Within GGA-PBEsol, the Nb1 P1 Zr1(001) surface (space group Pnma, orthorhombic) (4.1-Å-thick slab) is found to have a work function of 3.93 eV.
Within Stillinger-Weber (force field), ZnHg3Te4 (space group P-43m) is found to have a bulk modulus of 45 GPa.
Within GGA-PBEsol, the (11-20) surface of CdZn3O4 (space group P3m1) (8.2 Å film) is found to have a computed band gap of 0.95 eV. In experiments on CdZn3O4 (alloy, P63mc), the band gap is 2.46 eV (film, near-band-edge luminescence).
Within MACE-MPA-0 (machine-learned potential), Co1 Ru1 Si4 (space group C2/m, monoclinic) is found to have a bulk modulus of 167 GPa.
NaY2CuS4 (space group Cmcm) was studied in PET-OMAD-S (machine-learned potential), where its volume equals 20.9 Å³/atom.
The (110) surface of CsKSe (space group F-43m) (14.2 Å film) was studied in revTPSS (remark: doubtful: it includes the strain energy of another functional's geometry), where its surface energy equals 0.16 J/m2.
ilmenite MgSnO3 was studied in GGA-PBE, where its highest zone-centre vibration of the computed cell equals 598.4 cm⁻¹.
Ir1 O4 Ti1 (space group Cmmm, orthorhombic) was studied in LDA, where its energy of formation equals -2.32 eV/atom.
the AlB2-type MgB2(11-20) surface (4.6-Å-thick slab) was studied in GGA-PBEsol, where its density of states within about 0.2 eV of the Fermi level equals 0.475 states/eV per atom.
Co2PdPt3Ni2 (space group Amm2) was studied in GGA-PBEsol, where its density of states within about 0.4 eV of the Fermi level equals 1.314 states/eV per atom, its spin polarisation near the Fermi level equals -51.21 %, its largest spin moment on one atom equals 1.881 μB and its energy of mixing from CoPt2Ni and CoPd2Ni in the Cmmm structure equals -4.684 meV/atom.
Within GGA-PBE, a neutral native La interstitial in In9 La2 Mg1 (space group P-3m1, trigonal) (36-atom supercell, elemental reference states) is found to have a defect formation energy of -1.36 eV.
Within PBE+D3(BJ), an isolated sheet of S1 Sb4 Se1 Te4 (space group Pm, monoclinic) (number of layers: 2) (remark: doubtful) is found to have an ionization energy of 5.46 eV.